We ran DFT (PBEsol) on Co₂Zr in Fd3̄m and found that its atomic volume is 13.1 A^3/atom. As measured, it has a volume of 13.89 Å³/atom (diffraction).
When rock-salt RbCl in Fm-3m is calculated with DFT (PBE), the atomic volume is 37.4 A^3/atom. Experimentally, it has a volume of 35.60 Å³/atom (diffraction).
We ran PET-OMat-S (machine-learned potential) on Co₂PCl in P4̄m2 and found that its atomic volume is 14.7 A^3/atom.
We ran DFT (PBE) on GaPb₂SbO₆ in P4/mmm and found that its atomic volume is 13.0 A^3/atom.
We ran PBE+D3(BJ) on WNbS₂Te₂ in P3m1 and found that its atomic volume is 21.3 A^3/atom.
When rhombohedral KNbO3 in R3m is calculated with PET-MAD-S 1.6+D3(BJ) (machine-learned potential), the atomic volume is 12.9 A^3/atom. In the lab, KNbO3 (P4mm) shows a volume of 12.98 Å³/atom (diffraction).
We ran GFN1-xTB (tight binding) on titanium(IV) carbide (TiC) in P6₃/mmc and found that its atomic volume is 11.6 A^3/atom. In experiments on TiC (Fm-3m), the volume is 10.13 Å³/atom (diffraction).
When ordered AlP₀.₇₅As₀.₂₅ in Amm2 is calculated with GFN1-xTB (tight binding), the atomic volume is 21.4 A^3/atom.
When Si₂GeC in Cm (uniaxial [010] strain of +2%) is calculated with DFT (PBEsol), the atomic volume is 15.2 A^3/atom.
When ordered Ba₀.₅Ca₀.₅TiO₃ in Amm2 is calculated with AM05, the atomic volume is 12.2 A^3/atom.
When AlNbHfY in Pmm2 is calculated with PET-OMat-S (machine-learned potential), the atomic volume is 21.7 A^3/atom.
We ran DFT (PBE) on TaScBa₂O₆ in Amm2 and found that its atomic volume is 14.5 A^3/atom.
We ran SevenNet-l3i5 (machine-learned potential) on Sn₃Ba in Pm3̄m and found that its atomic volume is 31.2 A^3/atom. Experimentally, Sn3Ba (P63/mmc) has a volume of 30.93 Å³/atom (120 K, diffraction).
We ran r2SCAN meta-GGA on ScGaCu₂O₄ in P3̄m1 and found that its atomic volume is 11.8 A^3/atom.
When TiO2 in P42/nmc (at 8 GPa) is calculated with BLYP, the atomic volume is 10.0 A^3/atom. When TiO2 (P42/mnm) at ambient pressure is measured, the volume is 10.41 Å³/atom (diffraction).
We ran PET-MAD-S 1.6 (machine-learned potential) on ScTaH2 in Pmmm and found that its atomic volume is 11.3 A^3/atom.